Simulation summary

Within PBEsol, a neutral missing S atom (VS) in GdTlS$_{2}$ in R$\bar{3}$m (28 atoms per supercell, pure elements as reference) is found to have a formation energy of 3.81 eV. A neutral Li interstitial in LiIrPb2O6 in R3 (30-atom cell, from the pure elements) was studied in HSE06 (remark: doubtful: it includes the strain energy of another functional's geometry), where its formation energy equals -2.38 eV. The (001) surface of ScTiSi in P4/nmm (7.2 Å film) was studied in WC, where its mean density of states in a window of roughly ±0.2 eV centred on E$_{F}$ equals 0.811 states/eV per atom. Si substituting for Ga (site 1 of 2) in Cu11Ga3 in Pm (1 in 6) was studied in PET-MAD-S 1.6 (machine-learned potential), where its substitution energy E$_{sub}$ equals 0.10 eV. Within PBEsol, substitutional S on the Sb site (SSb) in HgSbP in P3m1 (1 in every 9 substituted) is found to have a substitution energy E$_{sub}$ of 0.56 eV. Within rev-vdW-DF2, substitutional Bi on the Zn site (BiZn) in Ti$_{2}$ZnN MAX phase (1 in every 8 substituted) (remark: doubtful: it includes the strain energy of another functional's geometry) is found to have a substitution energy E$_{sub}$ of -0.43 eV. Within LDA, ordered Ba$_{0.375}$Sr$_{0.625}$S in Amm2 (remark: doubtful: it includes the strain energy of another functional's geometry) is found to have an enthalpy of mixing ΔH$_{mix}$ from the P63/mmc end members BaS and SrS of 23.89 meV per atom. Within PBEsol, the (10-11) surface of LiCo6Ge6 in P6/mmm (3.7 Å film) is found to have an average nearest-neighbor distance ⟨d$_{NN}$⟩ of 2.299 Å, a slab thickness between the outermost nuclei of 4.181 Å and a shortest interatomic distance d$_{min}$ of 2.249 Å. A (10$\bar{1}$0) slab of Zr$_{2}$Ge in P$\bar{6}$2m (19.2 Å thick) was studied in SOGGA, where its mean density of states in a window of roughly ±0.2 eV centred on E$_{F}$ equals 0.839 states/eV per atom. FeCoPt in Imm2 was studied in SevenNet-0 (machine-learned potential) (remark: without LO-TO splitting), where its highest optical phonon frequency at Γ equals 198 cm^-1. Within r2SCAN, Zr$_{3}$Co$_{2}$PdAl$_{3}$ in P$\bar{6}$2m is found to have an atomic volume of 16.3 Å³/atom. Within HSE06, the (010) surface of η-AuSn4 in Ccce (5.9 Å film) (remark: doubtful: it includes the strain energy of another functional's geometry) is found to have a surface energy σ of 0.36 J/m2. Within MVS, a neutral Sc vacancy in Sc6ZrS8 in Fm-3m (30-atom cell) is found to have a mean density of states in a window of roughly ±0.4 eV centred on E$_{F}$ of 0.438 states/eV per atom. Fe5CoPd3Pt in Pmm2 was studied in r2SCAN, where its formation energy per atom equals -0.13 eV per atom. A (110) slab of Zr$_{2}$NbAg in P4/mmm (9.6 Å thick) was studied in r2SCAN, where its work function Φ equals 4.05 eV. The (10-11) surface of Mo6Cr7 in R-3m (12.3 Å film) was studied in LDA, where its mean density of states in a window of roughly ±0.2 eV centred on E$_{F}$ equals 1.122 states/eV per atom. Within rev-vdW-DF2, L12 ScAl3 in Pm-3m is found to have a mean density of states in a window of roughly ±0.4 eV centred on E$_{F}$ of 0.322 states/eV per atom. Within optPBE-vdW, substitutional Cu on the Au site (CuAu) in Au$_{2}$In in I4/mmm (1 in every 18 substituted) is found to have a substitution energy E$_{sub}$ of 0.30 eV. Substitutional Cl on the Se site (ClSe) (site 2 of 3) in ZrMoSe$_{3}$Te in P3m1 (1 in every 12 substituted) was studied in LDA, where its mean density of states in a window of roughly ±0.4 eV centred on E$_{F}$ equals 0.592 states/eV per atom. Neutral interstitial Te (Te$_{\mathrm{i}}$) in Pd$_{2}$SbTe$_{3}$ in P$\bar{3}$ (supercell size: 36 atoms) was studied in PBEsol, where its mean density of states in a window of roughly ±0.4 eV centred on E$_{F}$ equals 0.513 states/eV per atom. γ′-Ni$_{3}$Al was studied in LDA, where its mean density of states in a window of roughly ±0.2 eV centred on E$_{F}$ equals 1.038 states/eV per atom, its ⟨v$_{F}$⟩ equals 2.247 10⁵ m/s, its spin polarisation of the electronic states near the Fermi level equals -25.50 % and its largest on-site spin moment equals 0.204 Bohr magnetons. Measurements on Ni3Al (Pm-3m) find an ordered moment of 0.075 μB (cubic Cu3Au type (L1_2), for Ni, magnetisation). A slab cut parallel to the (001) plane of Au$_{2}$Al (~11 Å thick, outermost Au replaced by Cu) was studied in WC, where its mean density of states in a window of roughly ±0.2 eV centred on E$_{F}$ equals 0.270 states/eV per atom. MnIr$_{3}$ in P6$_{3}$/mmc was studied in vdW-DF2 (remark: not the ground state), where its net magnetization equals 0.48 μ_B/atom. Within MACE-MPA-0 (machine-learned potential), Ge$_{4}$Se$_{7}$O in P1 is found to have a bulk modulus K of 16 GPa. rhombohedral perovskite BiAlO$_{3}$ was studied in HSE06, where its calculated width of the largest electronic gap close to E$_{F}$ equals 4.229 eV and its calculated energy gap between occupied and unoccupied states equals 4.229 eV. Rb$_{2}$Ag$_{2}$ZrSe$_{2}$Te$_{2}$ in C2 was studied in DD-r²SCANH, where its calculated width of the largest electronic gap close to E$_{F}$ equals 3.099 eV and its calculated energy gap between occupied and unoccupied states equals 3.099 eV. Within r²SCAN+D3(BJ), substitutional Ir on the Hg site (IrHg) in zinc-blende HgSe in F$\bar{4}$3m (1 in every 16 substituted) is found to have a substitution energy E$_{sub}$ of 2.09 eV. Substitutional Pt on the Mo site (PtMo) in gamma-MoC (1 in every 18 substituted) was studied in SCAN+rVV10 (remark: doubtful: it includes the strain energy of another functional's geometry), where its substitution energy E$_{sub}$ equals 2.77 eV. A (010) slab of SrAu$_{2}$Sn$_{2}$ in P2$_{1}$/m (4.6 Å thick) was studied in HSEsol (remark: doubtful: it includes the strain energy of another functional's geometry), where its surface energy σ equals 0.69 J/m2. Within HSE06, Ba$_{2}$HgO$_{3}$ in C2/c is found to have an atomic volume of 19.6 Å³/atom. Ga2Al2Te5Se in P1 was studied in r2SCAN, where its formation energy per atom equals -0.53 eV per atom. Pt substituting for Li in LiLa2FeO6 in R-3 (1 in 4) was studied in vdW-DF-cx (remark: not the ground state; doubtful: it includes the strain energy of another functional's geometry), where its substitution energy E$_{sub}$ equals 4.04 eV.